AgCaLaTe3 in P21/m; r2SCAN+rVV10; phonon cut-off frequency ν_max: 214 cm-1; highest long-wavelength LO phonon frequency ωLO: 214 cm-1; phonon band center: 106 cm-1; ΘD from the first moment of the phonon DOS: 204 K; largest phonon DOS gap: 7 cm-1; phonon zero-point energy EZP: 19.8 meV atom⁻¹
C6H6CuN2O4 in C2/c; r2SCAN+rVV10; phonon cut-off frequency ν_max: 3227 cm-1; phonon band center: 987 cm-1; ΘD from the first moment of the phonon DOS: 1893 K; largest phonon DOS gap: 1347 cm-1; phonon zero-point energy EZP: 183.5 meV atom⁻¹; specific heat at constant volume at 298 K: 0.899 kJ/(kg K)
AlB2-type B2Zr; DFT-r2SCAN; phonon cut-off frequency ν_max: 789 cm-1; phonon band center: 485 cm-1; ΘD from the first moment of the phonon DOS: 931 K; largest phonon DOS gap: 115 cm-1; phonon zero-point energy EZP: 90.3 meV atom⁻¹; specific heat at constant volume at 298 K: 0.424 kJ/(kg K) [lab value: Debye temperature 910 K]
Ba2O5V2 in P4/mmm; r2SCAN+U (remark: has imaginary modes; may be too low, without LO-TO splitting); phonon cut-off frequency ν_max: 631 cm-1